DFT-r2SCAN gives Ta3C2S2 (space group No. 164) a ρ of 9.50 g cm⁻³, an atomization energy per atom of 7.34 eV/atom and a density of states at the Fermi level of 0.378 per eV per atom.
DFT-r2SCAN gives CaGa2Al2 (space group No. 139) a mean atomic volume of 19.7 Å3/atom. In experiments on it, the volume is 20.16 Å³/atom (diffraction).
r2SCAN+D4 gives ScHO (space group P21/c) a mean atomic volume of 11.0 Å3/atom.
r2SCAN, for the best-conducting or the mean polarisation predicts that Li15Cu8Al6 (space group No. 166) has a lowest plasmon energy ħω_p (highest-conductivity or averaged polarization) of 3.05 eV.